First-principles data

| Crystal | Symmetry | Case | Functional | Remark | Largest single-site spin moment (m_max) [μB] | experimental value |
|---|---|---|---|---|---|---|
| SiO2 | P6_322 | Nb atom occupying a Si lattice site, on 1 of 12 sublattice sites | DFT-r2SCAN | doubtful | 0.541 | - |
| GeAl2O4 | Ama2 | neutral vacancy on the Ge sublattice, simulation box of 42 atoms | DFT (LDA) | doubtful: the run may have ended in a false, metastable or unconverged electronic or spin state | 0.000 | - |
| CrTiZrN3 | I4mm | - | HISS | - | 2.982 | - |
| K2CoF6 | Fm-3m | - | rSCAN | - | 3.449 | - |
| SrRhF6(11-20) surface | R-3m | 10.8-Å-thick slab | HISS | - | 0.727 | - |
| TiNiO3 | R3c | - | DFT-HSE06 | not the ground state | 1.704 | TiNiO3 (ilmenite, R-3): ordered moment 2.25 μB (for Ni) |
| Ta2VO6 | C2/m | Cl substituting for O (next to 1 Ta), 1 in 24 | DFT-PBEsol | - | 2.090 | - |
| W2Fe3P | P63/mmc | - | DFT-HSE06 | - | 2.762 | - |
| Ba2LaRuO6 | P-1 | - | PBE0 | not the ground state | 2.199 | ordered moment 1.96 μB (powder, for Ru, neutron diffraction) |
| ZrMoO5 | C2/c | H atom occupying an O lattice site (site 2 of 3), on 1 of 20 sublattice sites | DD-r2SCANH | doubtful: the result may have an error that comes from the set-up or the analysis | 0.467 | - |
| FeSO4 | Pnma | - | DFT-PBEsol | - | 3.428 | FeSO4 (orthorhombic, Cmcm): ordered moment 4.1 μB (for Fe, 4.2 K) |
| Na2CdPbO4 | P2/m | Bi atom occupying a Pb lattice site, on 1 of 4 sublattice sites | DFT-r2SCAN | - | 0.182 | - |
| Cs2TlTiCl6 | R-3 | - | DFT-r2SCAN | - | 0.875 | - |
| HFeO2 | P1 | - | EV93 | - | 3.845 | HFeO2 (α (goethite), Pnma): ordered moment 4 μB (for Fe) |
| Ba2OsInO6 | Fm-3m | - | r2SCAN+D3(BJ) | not the ground state | 1.595 | - |
| La2ScTiO6 | P21/c | - | HSEsol | - | 0.715 | - |
| NbNiSi2(100) surface | P4/nmm | 3.5-Å-thick slab | DFT-PBEsol | - | 0.000 | - |
| TlMnAsI6 | P312 | - | DFT (LDA) | - | 4.516 | - |
| NiCl2 | P6_3mc | - | MGGAC | - | 1.640 | NiCl2 (CdCl2 type, R-3m): ordered moment 2.11 μB (for Ni) |
| Sr2MnTe2F2 | P-4m2 | - | r2SCAN+rVV10 | - | 4.386 | - |
| Zr6S3Se8Cl | - | sheet, middle pair | DFT-HSE06 | - | 0.022 | - |
| Rh2CoNi5Ag4 | P1 | - | HSE12s | doubtful: the cells may be in different spin or electronic states, so their differences needn't come from the stated change | 2.138 | - |
| Cs2Cu3SnF12 | R-3m | - | DFT-PBEsol | not the ground state | 0.731 | Cs2Cu3SnF12 (monoclinic low-temperature phase, P21/c): ordered moment 0.52 μB (for Cu, 10 K, neutron powder diffraction) |
| Cr2TiO4 | C2/c | - | DFT-PBEsol | - | 2.858 | - |